Simulation summary

In experiments on unstrained FeAl (Pm-3m), the band gap is 0 eV (metallic, no gap). Calculations on FeAl (Pm-3m) (+2% uniaxial strain along [110], other dimensions held) with DFT-LDA yield a calculated band gap of 0.00 eV. With DFT (PBEsol), we obtain for MgIrRuMnC (No. 47) (remark: not the ground state; without LO-TO splitting) a maximum zone-center phonon frequency (no LO-TO splitting) of 599 cm^-1. Calculations on Ga8Te3Se5 (P3m1) (+4.5% biaxial strain in the (0001) plane) with r2SCAN+D3(BJ) yield an a-axis length of 4.053 Å, a c lattice constant of 31.92 Å, a mass density of 4.883 g cm⁻³, a mean nearest-neighbour (NN) spacing of 2.514 Å, a distance from tellurium to the closest atom in its first coordination shell of 2.658 Å and a longest Te bond length in the first coordination shell of 2.661 Å. Calculations on Ti₃V₂Mn₃ (No. 71) with MACE-MPA-0 (machine-learned potential) yield a cell volume per atom of 13.3 Å3/atom. Calculations on CaAgTeBr (No. 166) (on the lattice of CaAgTeI) with r2SCAN+D3(BJ) yield a me* of 0.32 m₀. With DFT (r2SCAN), we obtain for Sn2Te3 (P1) (+0.5% biaxial strain in the (001) plane) a cell volume per atom of 34.8 Å3/atom. With DFT-LDA, we obtain for CSe2 (Cmce) a cell volume per atom of 24.2 Å3/atom. Calculations on TiAlN₂ (No. 8) with DFT (r2SCAN) yield a formation energy from the elements of -1.57 eV/atom. Calculations on Ag₈Ge (No. 139) (on the lattice of Pd8Ge) with DFT (PBEsol) yield a compression modulus of 239 GPa. Calculations on copper aluminium disulphide (No. 160) with DFT (r2SCAN) yield a median optical transition energy of 6.334 eV. With PBEsol+DMFT, we obtain for Co₂Pt₂Ni₃ (No. 160) a largest long-lived d-shell local moment in the paramagnetic state of 1.424 μ_B, a largest instantaneous d-shell magnetic moment of 1.833 μ_B and a quasiparticle mass enhancement 1/Z of 3.077. With HSE06+D3, we obtain for InSbS₃ (No. 36) a mass density of 4.597 g cm⁻³, a mean nearest-neighbour (NN) spacing of 2.575 Å, an a-axis length of 3.755 Å, a b-axis lattice constant of 19.27 Å, a c lattice constant of 6.643 Å and an average distance from the S site to the atoms in its nearest-neighbour shell of 2.728 Å. With DFT (r2SCAN), we obtain for Fe₂PdPtTe₈ (No. 12) (-1% biaxial strain in the (001) plane) (remark: doubtful: the run may have ended in a false, metastable or unconverged electronic or spin state) a net magnetization of 0.22 μB per atom. With PBEsol+DMFT, we obtain for SrCoGaO₆ (No. 149) (remark: doubtful: the run may have ended in a false, metastable or unconverged electronic or spin state) a largest long-lived d-shell local moment in the paramagnetic state of 1.429 μ_B and a largest instantaneous d-shell magnetic moment of 2.128 μ_B. Calculations on Ti₄Co₃IrP₄ (No. 215) with DFT (r2SCAN) yield a formation energy from the elements of -1.03 eV/atom. Calculations on MnCrIr₂ (No. 10) with LDA (VWN) yield a N(E) within ~0.2 eV of EF of 0.823 states/eV per atom.